First-principles data

α-Sc by LDA => DOS near EF (about ±0.2 eV) 1.863 states/eV per atom
orthorhombic VWO5 (Pmn21), +2.4% biaxial strain in the (001) plane, other dimensions held by LAK => maximum site-projected spin moment 0.983 Bohr magnetons
rhombohedral InGaSe3 (R32) by PBEsol (remark: without LO-TO splitting) => highest-frequency Γ mode without LO–TO splitting 214 cm^-1
TaSbO5 (Cmcm) by PBEsol => cell volume per atom 18.5 Å3/atom
tetragonal TiCo2Ni (P4/mmm), -0.8% biaxial strain in the (100) plane by PBEsol => magnetic moment per atom 0.40 μ_B/atom
orthorhombic ScBSb2 (Pmma) by LDA => DOS near EF (about ±0.2 eV) 0.768 states/eV per atom
hexagonal CrSi2 by PBE (remark: without LO-TO splitting) => highest-frequency Γ mode without LO–TO splitting 466 cm^-1; vs measured: highest zone-centre phonon 456 cm⁻¹ (the highest Raman-active mode, at 295 K, by Raman spectroscopy, on a single crystal)
trigonal PbReSe4 (P3m1), at 0.5 GPa by PBE => magnetic moment per atom 0.13 μ_B/atom
α-TiNBr (Pmmn) by vdW-DF-C09 (remark: without LO-TO splitting) => highest-frequency Γ mode without LO–TO splitting 657 cm^-1
VWN2 (Imm2), -3% uniaxial strain along [100] by r²SCAN => first-shell N bond distance (max.) 2.137 angstrom, mean lateral strain ε_lat 0.608 %
MoTe2, 2D slab, -0.8% uniaxial strain in its plane, at right angles to a shortest lattice vector by HSE06@PBE => calculated band-gap energy 1.65 eV
orthorhombic ZnGeCS (Pmm2) by r²SCAN (remark: without LO-TO splitting) => highest-frequency Γ mode without LO–TO splitting 724 cm^-1